First-principles data

Compound	Space group	System	Method	Remark	Result	observed
SbGaO3	Pnma	-	GGA-PBEsol	doubtful	hole mass (harmonic mean over directions) 1.291 m_e	-
Ga4Nb3	Immm	-	r²SCAN	-	density 8.086 g/cm³; mean distance to the nearest neighbour 2.510 Å; lattice constant a 3.436 Å; lattice constant b 3.883 Å; lattice constant c 17.16 Å; mean distance from the Ga site to its first shell of neighbours 2.384 Å	-
Co2GaGe	Fm-3m	-	SCAN	-	net moment 0.4 μB/atom	-
Y2TiMoCSi2	Cm	-	LDA	-	density of states within about 0.2 eV of the Fermi level 0.683 states/eV per atom	-
lithium niobite (NbLiO2)	-	uniaxially strained by -3.6% along [11-20]	r²SCAN	-	hole mass (harmonic mean over directions) 0.719 m_e; energy relative to the unstrained cell 17.65 meV/atom; uniaxial stress, positive in tension -16.61 GPa	-
Cu5Nb3Ti2	P4/mmm	-	PBEsol+SOC	-	density of states within about 0.2 eV of the Fermi level 1.012 states/eV per atom	-
MgSrO4	C2	-	AM05	-	computed smallest direct gap 3.434 eV	-
Sn2C3	Imm2	-	rev-vdW-DF2	-	volume 14 Å³/atom	-
ordered TlBr0.8I0.2	C2/m	-1.5% biaxial strain parallel to (001)	r²SCAN	-	hole mass (harmonic mean over directions) 0.421 m_e; energy relative to the unstrained cell 1.233 meV/atom; mean in-plane stress, positive in tension -0.322 GPa	-
ZnCaSiGeN4	I-4	+2% biaxial strain parallel to (001)	HSE	-	computed smallest direct gap 3.793 eV; energy relative to the unstrained cell 3.773 meV/atom; mean in-plane stress, positive in tension 2.594 GPa	-
FeCoPt	P63/mmc	-	AM05	-	density of states within about 0.2 eV of the Fermi level 0.523 states/eV per atom; spin polarisation near the Fermi level -48.88 %; largest spin moment on one atom 2.821 μB	-
AlLi2H5	P4/mmm	-	SevenNet-l3i5 (machine-learned potential)	-	lowest optical phonon at the zone centre (negative if imaginary) -519.5 cm⁻¹	-
ordered NaBr0.5I0.5	Imma	-	GGA-PBEsol	-	energy of formation -1.5 eV/atom	-
Fe3Ir4Si	I4/mmm	-	PBEsol+DMFT	-	largest lasting moment of a d shell in the paramagnet 2.452 μB; largest instantaneous moment of a d shell 2.739 μB	-
C10H12N2	P2_1/c	pressure: 1.5 GPa	CAM-B3LYP	-	computed smallest direct gap 7.859 eV	-
Cd6S5Se	C222	-	r2SCANh	-	computed band gap 2.0 eV	-
SrMnNiGe2	C2	-	r2SCAN+rVV10	-	energy of formation -0.5 eV/atom	-
NbVRu3Sn2	R3m	-	PET-OMAD-S (machine-learned potential)	without LO-TO splitting	top optical phonon 257 cm-1	-
Cu2LuLaO6	R32	-	r²SCAN	-	volume 11 Å³/atom	-
Ti3SSe5	Cm	-	r2SCAN+D3(BJ)	-	energy of formation -1.4 eV/atom	-
FeGa3	P42/mnm	-	r²SCAN	-	volume 16 Å³/atom	volume 16.12 Å³/atom (diffraction)
CrTa2Si2C5	P3m1	-	PET-OMat-S (machine-learned potential)	-	bulk modulus 187 GPa	-
Ti2CoPtSi2	R3m	on the lattice of Ti2CoNiSi2	GGA-PBEsol	-	density of states within about 0.2 eV of the Fermi level 0.554 states/eV per atom	-
Fe8Co3Pt2Ni3	Amm2	-1.6% biaxial strain in the (100) plane	GGA-PBEsol	-	volume 11 Å³/atom	-
Ga4Cr3Mn	P4/mmm	-	r²SCAN	-	computed band gap 0.0 eV	-
SiO2	P6222	-	MACE-MPA-0+D3(BJ) (machine-learned potential)	-	volume 14 Å³/atom	volume 13.23 Å³/atom (diffraction)
SnCoNi2	F-43m	-	AM05	doubtful: it includes the strain energy of another functional's geometry	energy of formation 0.0 eV/atom	-
β-Nb2C	-	pressure: 6 GPa	GGA-PBEsol	-	volume 13 Å³/atom	-
Al2InSc3N6	Amm2	using the Sc3InGa2N6 cell parameters	HSE	-	computed smallest direct gap 1.914 eV	-
B1 ZnTe	-	-	vdW-DF-C09	-	density of states within about 0.2 eV of the Fermi level 0.482 states/eV per atom; mean Fermi velocity 6.365 10⁵ m/s	-
AlKSe2	I-42d	pressure: 2 GPa	MACE-MPA-0+D3(BJ) (machine-learned potential)	-	volume 26 Å³/atom	-
SrZrIrAl	F-43m	-	RPA@r2SCAN	-	energy of formation -0.2 eV/atom	-